According to rVV10, Ta2PdS6 in C2/m ((100) plane strained biaxially by +3%) has a mean atomic volume of 21 Å3/atom. Measurements on unstrained Ta2PdS6 (C2/m) find a volume of 19.25 Å³/atom (diffraction). According to EDIP (force field), 21R-silicon carbide (at a pressure of 4 GPa) has a mean atomic volume of 10 Å3/atom. In experiments on SiC (P3m1) at ambient pressure, the volume is 10.34 Å³/atom (diffraction). At the PET-OMAD-S (machine-learned potential) level, strontium orthostannate in P42/ncm ((001) plane strained biaxially by +1.2%) shows a mean atomic volume of 15 Å3/atom. According to r²SCAN, Cr4PtPdNi2 in Cmmm (at a pressure of 10 GPa) has a mean atomic volume of 12 Å3/atom. According to rVV10, ZrTaSTe3 in P3m1 (+3% biaxial strain in the (0001) plane) has a mean atomic volume of 28 Å3/atom. According to PET-OMat-S (machine-learned potential), Cu2AuTe6 in P-31m has a mean atomic volume of 25 Å3/atom. At the r²SCAN level, Rh6ZnPt in Cmmm shows a mean atomic volume of 14 Å3/atom. At the rVV10 level, C4HN5 in P21/c shows a mean atomic volume of 12 Å3/atom. Experimentally, it has a volume of 12.52 Å³/atom (110 K, diffraction).